Within PET-OMat-S (machine-learned potential), SrFeRu₂O₆ (space group #225) (remark: without LO-TO splitting) is found to have a highest Γ-point phonon frequency of 714 cm⁻¹.

B2 TiCo was studied in DFT-PBE (remark: without LO-TO splitting), where its highest Γ-point phonon frequency equals 229 cm⁻¹.

Within SevenNet-0 (machine-learned potential), Zn₃AsSb (space group #221) (remark: without LO-TO splitting) is found to have a highest Γ-point phonon frequency of 300 cm⁻¹.

Within CHGNet 0.3.0 (machine-learned potential), CsK₃Cl₄ (space group #221) ((001) biaxial strain, ε = +0.8%) (remark: without LO-TO splitting) is found to have a highest Γ-point phonon frequency of 154 cm⁻¹.

Within PET-MAD-S 1.6 (machine-learned potential), ThGeSe (space group #139) (at the lattice parameters of ThGeTe) (remark: without LO-TO splitting) is found to have a highest Γ-point phonon frequency of 181 cm⁻¹.

Within PET-OMAD-S (machine-learned potential), Ge3Si (space group P3m1) (+1.8% shear strain between [1-100] and [0001]) (remark: without LO-TO splitting) is found to have a highest Γ-point phonon frequency of 387 cm⁻¹.

Within PET-OMat-S (machine-learned potential), Al2InN3 (space group I4/mmm) (remark: without LO-TO splitting) is found to have a highest Γ-point phonon frequency of 709 cm⁻¹.

Within GFN1-xTB (tight binding), Ga3Al2As4P (space group R3m) (remark: without LO-TO splitting) is found to have a highest Γ-point phonon frequency of 395 cm⁻¹.

Within MACE-MPA-0 (machine-learned potential), AgInSnO4 (space group Pmc21) (remark: without LO-TO splitting) is found to have a highest Γ-point phonon frequency of 577 cm⁻¹.

Within GFN1-xTB (tight binding), Ti₃MoCN₃ (space group #38) (remark: without LO-TO splitting) is found to have a highest Γ-point phonon frequency of 552 cm⁻¹.

Within DFT-PBE, GaAlAsSb (space group #160) ((101̄0) biaxial strain, ε = +2%) (remark: without LO-TO splitting) is found to have a highest Γ-point phonon frequency of 308 cm⁻¹.

Within rev-vdW-DF2, CdCl2-type NiCl₂ ((0001) biaxial strain, ε = -1%) (remark: without LO-TO splitting) is found to have a highest Γ-point phonon frequency of 263 cm⁻¹.

PtNi₅Ge₂Si₄ (space group #6) was studied in MACE-MPA-0 (machine-learned potential) (remark: without LO-TO splitting), where its highest Γ-point phonon frequency equals 366 cm⁻¹.

Within SevenNet-0 (machine-learned potential), MgYAuPb (space group #216) (remark: without LO-TO splitting) is found to have a highest Γ-point phonon frequency of 170 cm⁻¹.

Within DFT-PBEsol, FePb₂ (space group #136) (remark: without LO-TO splitting) is found to have a highest Γ-point phonon frequency of 248 cm⁻¹.

Within DFT-PBEsol, PbSiGe2 (space group P-4m2) (remark: without LO-TO splitting) is found to have a highest Γ-point phonon frequency of 347 cm⁻¹.

Experiment gives Si0.5Ge0.5 (diamond-type random alloy, Fd-3m) a highest zone-centre phonon of 490 cm⁻¹ (film, 300 K, Raman scattering). wurtzite SiGe (space group #186) (+2.4% uniaxial deformation along [112̄0]) was studied in DFT (LDA) (remark: without LO-TO splitting), where its highest Γ-point phonon frequency equals 409 cm⁻¹.

CoAuTl₃ (space group #156) was studied in MACE-MPA-0 (machine-learned potential) (remark: without LO-TO splitting), where its highest Γ-point phonon frequency equals 118 cm⁻¹.

GaAlN₂ (space group #156) was studied in DFT-PBE (remark: without LO-TO splitting), where its highest Γ-point phonon frequency equals 685 cm⁻¹.

In the lab, Sc2O3 (Ia-3) shows a highest zone-centre phonon of 669 cm⁻¹ (powder, Raman). Within DFT-PBEsol, Sc₂O₃ (space group #167) (remark: without LO-TO splitting) is found to have a highest Γ-point phonon frequency of 638 cm⁻¹.

A two-dimensional (2D) nanosheet of LiSbSe₂ (biaxial in-plane strain ε = +1%) was studied in MACE-MPA-0+D3(BJ) (machine-learned potential) (remark: without LO-TO splitting), where its highest Γ-point phonon frequency equals 255 cm⁻¹.

Within DFT-PBE, InGa3O6 (space group R3) (remark: without LO-TO splitting) is found to have a highest Γ-point phonon frequency of 626 cm⁻¹.

NiHg (space group #221) was studied in MACE-MPA-0 (machine-learned potential) (remark: without LO-TO splitting), where its highest Γ-point phonon frequency equals 148 cm⁻¹.

Within Stillinger-Weber (force field), a two-dimensional (2D) nanosheet of WMoS₄ (at the lattice parameters of WMoSe₄) (remark: without LO-TO splitting) is found to have a highest Γ-point phonon frequency of 494 cm⁻¹.